compound	space group	system	functional	volume [Å3/atom]	experimental value
magnesium metagermanate perovskite	Pnma	spin-unpolarized	r²SCAN+U	9.7	MgGeO3 (C2/c): volume = 10.88 Å³/atom (293 K, diffraction)
Zr₃MoO₉	P3̄	-	r²SCAN+rVV10	14.9	-
Y₃Ag₃Ga₈	Immm	-	r2SCAN	18.8	-
NaCoO2	I-42d	-	r²SCAN+U	12.5	-
BeW₂O₇	R3	-	r2SCAN	16.8	-
Cs2Hg2CdTe4	Ibam	-	r²SCAN+rVV10	38.3	-
PrCuSb2	P4/nmm	-	r²SCAN+rVV10	24.1	-
NaInF₄	I4₁/amd	-	HSE06	12.1	-
GdAu₄Sn	F4̄3m	-	r2SCAN	20.8	-
Ca₅Sn₃	I4/mcm	-	r2SCAN	32.0	-
Sc₇NCl₁₂	R3̄	-	r²SCAN+rVV10	20.7	-
AcFe₂Si₂	I4/mmm	-	r2SCAN	18.4	-
YCu₂GeSi	I4mm	-	r2SCAN	16.1	-
Sr₂BN₂(N₃)	P2/m	-	r2SCAN	16.5	-
GdCoSi2	Cmcm	-	PBE	16.6	-
N3S3Cl3	P21/m	-	r²SCAN+D4	20.6	-
PbSn₂ClF₅	Cm	-	r²SCAN+rVV10	17.9	-
Rb₄Pb₄Sn₅	I4mm	-	r2SCAN	42.6	-
BaFe(CO₃)₂	R3̄	-	r2SCAN	12.4	-
CaAuGe	P6̄m2	-	r2SCAN	21.2	CaAuGe (Pnma): volume = 20.76 Å³/atom (diffraction)
TiAuGa	F-43m	-	r²SCANh	18.3	-
Ca₂MgPd₂	Immm	-	r2SCAN	22.6	-
LiAl(CO₃)₂	P3̄1c	-	HSE06	9.0	-
Mn2Fe2O5	C2/m	-	r2SCAN	10.9	-
CaPbF4	P4/mmm	-	r2SCAN	15.3	-
LiMgAuSn	F4̄3m	-	PBE	18.8	volume = 16.89 Å³/atom (diffraction)
Fe₆NiPd	R3̄m	-	r2SCAN	12.2	-
SmPt6In	P4/mmm	-	r2SCAN	17.0	-
LiInGe₂P₄	I4̄	-	r²SCAN+rVV10	21.2	-
La₃Au₃PbSn₂	P6₃mc	-	r2SCAN	28.0	-
LiMnGe₂O₆	C2/c	-	r2SCAN	11.2	-
Li2PdS2	Cmc21	-	r2SCAN	17.1	-